Simulation summary

## ZnCN2 [I-42d]
r2SCAN results
volume per atom: 13.1 Å^3/atom
measured: volume 13.16 Å³/atom (293 K, diffraction)

## Ba$_2$MgF$_6$ (barium magnesium fluoride) [Fm$\bar{3}$m]
HSE06 results
volume per atom: 15.0 Å^3/atom

## NaBiS$_2$ (sodium bismuth sulfide) [C2/c]
HSE06+D3 results
volume per atom: 22.4 Å^3/atom

## Si$_4$B$_2$O$_{11}$ [C2]
r²SCAN+rVV10 results
heat of formation: -2.85 eV atom⁻¹

## CsCr2NS2 [Pmm2]
r2SCAN results
maximum local moment m$_{max}$: 2.32 μB
saturation magnetisation μ_0M_s: 0.00 T
magnetic energy difference ΔE = E$_{other}$ − E$_{FM}$ (lowest-energy other order): -95 meV per magnetic atom

## Ru$_2$LaAsP [P4/nmm]
PBEsol, from the elastic constants results
longitudinal elastic wave velocity of the polycrystalline aggregate: 4.84 km s⁻¹
polycrystalline shear wave velocity v$_s$: 2.73 km s⁻¹
Θ$_D$ (elastic): 334 K

## CoRhPd$_2$Sn$_4$ intermetallic [Pm]
r2SCAN results
theoretical band gap E$_g$: 0.00 eV

## Cr$_3$ZnC (chromium zinc carbide) [R$\bar{3}$m]
r2SCAN results
shear elastic modulus: 97 GPa
tensile modulus: 237 GPa

## Li$_3$BiS$_3$ (lithium bismuth sulfide) [R3c]
r2SCAN results
volumetric mass density: 3.87 g/cm³
E$_{coh}$: 3.36 eV atom⁻¹

## AgScTe$_2$ (silver scandium telluride) [P$\bar{4}$2$_1$m]
r2SCAN results
heat of formation: -0.92 eV atom⁻¹

## B$_2$P [R32]
PBE results
heat of formation: -0.02 eV atom⁻¹

## KSbB$_2$O$_6$ [Cc]
HSE06 results
volume per atom: 12.5 Å^3/atom
measured: volume 12.15 Å³/atom (293 K, diffraction)

## Na2PbO3 [Immm]
r2SCAN results
volume per atom: 12.6 Å^3/atom

## EuSn intermetallic [Cmcm]
r2SCAN results
volumetric mass density: 6.97 g/cm³
E$_{coh}$: 3.53 eV atom⁻¹
density of states at the Fermi energy: 0.68 per eV per atom

## BaIrPtGe$_2$ (barium iridium platinum germanide) [P4/nmm]
r2SCAN results
shear elastic modulus: 33 GPa
tensile modulus: 85 GPa

## GaBrCl2 [C2/m]
rev-vdW-DF2 results
volume per atom: 30.6 Å^3/atom

## BaNb$_2$O$_6$ (barium niobium oxide) [P6$_3$/m]
HSE06 results
theoretical band gap E$_g$: 5.28 eV
measured: BaNb2O6 (C2221): band gap 3.84 eV (powder, diffuse reflectance)

## Bi$_2$MnS$_4$ (bismuth manganese sulfide) [P$\bar{1}$]
PBE results
heat of formation: -0.42 eV atom⁻¹

## KCoMn$_2$O$_6$ (potassium cobalt manganese oxide) [Cmcm]
r²SCAN+U results
volume per atom: 13.4 Å^3/atom

## alpha-MgLiP
AFQMC on the volume (with the RPA's size correction and r²SCAN's curve) results
AFQMC equilibrium volume: 17.77 Å^3/atom
B$_0$ (AFQMC): 56 GPa

## TbRh2Zn [Fm-3m, #225]
PBE results
heat of formation: -0.61 eV atom⁻¹

## Ta$_5$NiGe$_2$ (tantalum nickel germanide) [I4/mcm]
r2SCAN results
magnetic moment: 0.00 μB per atom

## Ti2WIn [Fm-3m]
r2SCAN results
magnetic moment: 0.00 μB per atom

## RbNi(SeH)Se [P21/m]
r2SCAN results
optical dielectric constant calculated with r2SCAN: 5.66